Calculated properties

* WCs$_2$Se$_2$S$_2$ [Pnma, #62], wavelength: 589: HSE06 with independent particles, at long wavelengths long-wave refractive index by independent particles on HSE06's bands 2.16, long-wave birefringence by independent particles on HSE06's bands 0.081
* Ti$_3$PbO$_7$ [P2$_1$/m, #11], wavelength: 193: HSE06 with independent particles, at long wavelengths long-wave refractive index by independent particles on HSE06's bands 2.24, long-wave birefringence by independent particles on HSE06's bands 0.056
* molybdenum(IV) telluride [P6$_3$/mmc, #194], wavelength: 1550: HSE06 with independent particles, at long wavelengths long-wave refractive index by independent particles on HSE06's bands 3.95, long-wave birefringence by independent particles on HSE06's bands 0.460; vs measured: refractive index 4.84 (2H, at 1550 nm, in the basal plane, spectroscopic ellipsometry), size of the birefringence 1.54 (roughly, negative, for light of 1,550 nm, by spectroscopic ellipsometry, on exfoliated multilayer flakes)
* Ta$_2$LaO$_5$N [P4/mmm, #123], wavelength: 193: HSE06 with independent particles, at long wavelengths long-wave refractive index by independent particles on HSE06's bands 2.23, long-wave birefringence by independent particles on HSE06's bands 0.155
* LiLaPt2O6 [Pmn21], wavelength: 193: HSE06 with independent particles, at long wavelengths long-wave refractive index by independent particles on HSE06's bands 2.64, long-wave birefringence by independent particles on HSE06's bands 0.058